Within DD-r2SCANH, Na2MgC4 (space group P42/nnm) is found to have a computed band gap of 7.1 eV.
Within HSE, Pb2OF2 (space group P42/mcm) is found to have a computed band gap of 3.7 eV.
Within GGA-PBE, rutile NbO2 (space group P42/mnm) is found to have a computed band gap of 0.0 eV. Experiment gives NbO2 (I41/a) a band gap of 0.88 eV.
Within HSE, ZrIrBi (space group F-43m) is found to have a computed band gap of 1.0 eV.
LaCoO3 (space group Pnma) was studied in r²SCAN, where its computed band gap equals 0.6 eV. In the lab, LaCoO3 (perovskite, R-3c) shows a band gap of 0.8 eV (approximate value).
Within r²SCAN, FeGe2S5 (space group C2221) is found to have a computed band gap of 0.6 eV.
Within r²SCAN, LiSbS2 (space group R-3m) is found to have a computed band gap of 1.2 eV.
Within HSE, LiYSe2 (space group R-3m) is found to have a computed band gap of 2.4 eV.
CuMnVO5 (space group C2/c) was studied in r2SCAN+U, where its computed band gap equals 1.0 eV.
AgBiTe2 (space group R-3m) was studied in HSE06 with spin-orbit coupling, where its computed band gap equals 0.1 eV. When AgBiTe2 (rocksalt (B1), Fm-3m) is measured, the band gap is 0.3 eV.
NaThFeH5 (space group Imm2) was studied in HSE, where its computed band gap equals 0.8 eV.
Within HSE, Rb3Sn2HO3 (space group P-3m1) is found to have a computed band gap of 2.5 eV.
Within HSE, Li3BaCuSe3 (space group Cmme) is found to have a computed band gap of 1.9 eV.
Within r²SCAN, LiLu2Os3 (space group P63/mmc) (no spin) is found to have a computed band gap of 0.0 eV.
Within HSE, CsGaI4 (space group F-43m) is found to have a computed band gap of 2.9 eV.
Within HSE, SrCu2O2 (space group I41/amd) is found to have a computed band gap of 3.1 eV. As measured, SrCu2O2 (I41/amd) has a band gap of 3.2 eV (p-type).
YIrSn (space group P-62m) (no spin) was studied in r²SCAN, where its computed band gap equals 0.0 eV.
Within r2SCAN+rVV10, CsOsCl6 (space group F-43m) is found to have a computed band gap of 1.2 eV.
Ca3Ni5O12 (space group R3) was studied in r²SCAN, where its computed band gap equals 1.0 eV.
Within HSE, Cs2ThO3 (space group C2/m) is found to have a computed band gap of 3.8 eV.
Nb9B2C8 (space group R-3m) was studied in r²SCAN, where its computed band gap equals 0.0 eV.
Within HSE, KZnScTe3 (space group Cmcm) is found to have a computed band gap of 1.8 eV.
Within GGA-PBE, LaPdGe3 (space group I4mm) is found to have a computed band gap of 0.0 eV.
RbAgSm2S4 (space group Cmcm) was studied in GGA-PBE (remark: 4f levels left out), where its computed band gap equals 1.4 eV.
RbTl2GaF6 (space group Fm-3m) was studied in HSE, where its computed band gap equals 6.0 eV.
Within r²SCAN, Tl3AlF6 (space group Fm-3m) is found to have a computed band gap of 4.0 eV.
Na4Ag3Cl7 (space group I4/mmm) was studied in HSE, where its computed band gap equals 3.1 eV.
RhTeCl (space group P21/m) was studied in r2SCAN+rVV10, where its computed band gap equals 0.8 eV. Measurements on RhTeCl (Cm) find a band gap of 0.7 eV (295 K, transmission EELS onset).
Ac2NiTiO6 (space group R-3) was studied in HSE, where its computed band gap equals 4.6 eV.
Within HSE, Ra3AsI3 (space group Pmmm) is found to have a computed band gap of 1.8 eV.
spinel HgIn2S4 was studied in DD-r2SCANH with spin-orbit coupling, where its computed band gap equals 1.7 eV. In experiments on HgIn2S4 (Fd-3m), the band gap is 1.64 eV (300 K, optical transmission).
Within HSE, MgZnTe2 (space group Pna21) is found to have a computed band gap of 2.8 eV.